First-principles data

With MACE-MPA-0 (machine-learned potential), we obtain for KNaGa<sub>2</sub>Te<sub>4</sub> (I422, no. 97) (+1% uniaxial strain along [110]) (remark: without LO-TO splitting) a highest phonon wavenumber at q = 0 (without LO–TO splitting) of 207 cm-1. With GGA-PBE, we obtain for PdSn4 (Ccce) a formation energy of -0.23 eV/atom. Experiment gives it a formation enthalpy of -135 kJ/mol. With MACE-MPA-0 (machine-learned potential), we obtain for HfZrN (Cmmm, no. 65) an atomic volume of 15.9 Å3/atom. With r²SCAN, we obtain for LaYO<sub>3</sub> (lanthanum yttriate) (P3m1, no. 156) a bulk modulus B<sub>0</sub> of 133 GPa. Calculations on ScGa<sub>2</sub>AlO<sub>6</sub> (R3, no. 146) (R3 order with 23% unlike pairs) with revPBE (remark: doubtful: it includes the strain energy of another functional's geometry) yield an energy relative to the R3 ordering with 46% unlike pairs of -4.054 meV per atom. Calculations on HfPd3 (R-3m) with PET-OMat-S (machine-learned potential) yield an atomic volume of 16.1 Å3/atom. Measurements on HfPd3 (P63/mmc) find a volume of 15.57 Å³/atom (diffraction). Calculations on Pt<sub>3</sub>SSe<sub>5</sub> (P3m1, no. 156) with GGA-PBEsol yield a density of states N(E) averaged over approximately E<sub>F</sub> ± 0.2 eV of 0.214 states/eV per atom. Calculations on TiAl (P-6m2) with AM05 yield a density of states N(E) averaged over approximately E<sub>F</sub> ± 0.2 eV of 1.241 states/eV per atom and a mean magnitude of the group velocity on the Fermi surface of 2.980 10⁵ m/s.